| formula | space group | case | functional | remark | result | measured |
|---|---|---|---|---|---|---|
| rhombohedral Hf5CN4 | R-3m | - | PET-OMAD-S (machine-learned potential) | - | elastic constant C44 198.1 GPa; Poisson's ratio (Hill average) 0.239 | - |
| (110)-oriented cubic ZnS surface | - | 7.6 Å film | r2SCAN | - | electron affinity 3.30 eV | electron affinity 3.8 eV ((110) face, photoemission ionisation energy minus band gap) |
| (110)-oriented tetragonal CoNiIn2 surface | P4/mmm | 6.5 Å film | LDA | doubtful | magnetic moment 0.03 μB per atom | - |
| (110)-oriented orthorhombic CsRbPt3S4 surface | Fmm2 | 8.3 Å film | PBEsol | - | mean distance to the nearest neighbour 2.542 Å; distance between the film's outermost nuclei 6.855 Å; shortest distance between two atoms 2.254 Å | - |
| trigonal TaWSe2Te2 | P3m1 | under +2% of biaxial strain in the (0001) plane | LDA | - | density of states within about 0.4 eV of the Fermi level 0.419 states/eV per atom | - |
| rhombohedral Zr3CP | R3c | - | PBE | - | density of states within about 0.4 eV of the Fermi level 0.612 states/eV per atom | - |
| monoclinic Ni4GeSi3 | Pm | Co_{Si} defect (site 1 of 3), 1 in 12 | PBE | - | lattice constant a 5.316 Å; lattice constant b 3.273 Å; lattice constant c 5.781 Å; mean distance from the doped site to its 8 nearest neighbours 2.513 Å; change in volume per atom -0.171 % | - |
| (100)-oriented orthorhombic TaNbN2 surface | Imm2 | 5.9 Å film | MACE-MPA-0 (machine-learned potential) | - | surface energy 2.54 J/m² | - |
| trigonal PdTeSe | P3m1 | - | PBEsol | - | density of states within about 0.2 eV of the Fermi level 0.439 states/eV per atom; mean Fermi velocity 5.940 10⁵ m/s | - |
| Ge4H | - | atomically thin sheet | PBEsol | - | ionization energy 4.32 eV | - |
| monoclinic PtPd3Ge2Si2 | Pm | Pb_{Ge} defect (site 1 of 2), 12.5% Pb | LDA | - | lattice constant a 5.654 Å; lattice constant b 3.551 Å; lattice constant c 6.120 Å; mean distance from the doped site to its 8 nearest neighbours 2.755 Å; change in volume per atom 2.127 % | - |
| trigonal InAlN2 | P3m1 | In_{i}[0] defect, 36-atom cell, from the pure elements | PBEsol | - | formation energy 8.25 eV | - |
| trigonal Ta2Nb4C3 | P-3m1 | Mn_{Ta} defect, 12.5% Mn | PBE | - | density of states within about 0.4 eV of the Fermi level 0.457 states/eV per atom; spin polarisation near the Fermi level 1.54 %; net spin moment of the cell 1.579 μB; largest spin moment on one atom 2.061 μB | - |
| Ag2Ni3Sn2 | C2/m | (001) surface, 5.0 Å film | PBEsol | - | mean distance to the nearest neighbour 2.495 Å; distance between the film's outermost nuclei 3.162 Å; shortest distance between two atoms 2.441 Å | - |
| rhombohedral Al3BAs4 | R3m | - | LDA | - | theoretical widest gap near the Fermi level 0.445 eV; theoretical gap between filled and empty levels 0.445 eV | - |
| hexagonal AlIn2GaO6 | P-6m2 | - | PBE | - | theoretical widest gap near the Fermi level 1.640 eV; theoretical gap between filled and empty levels 1.640 eV | - |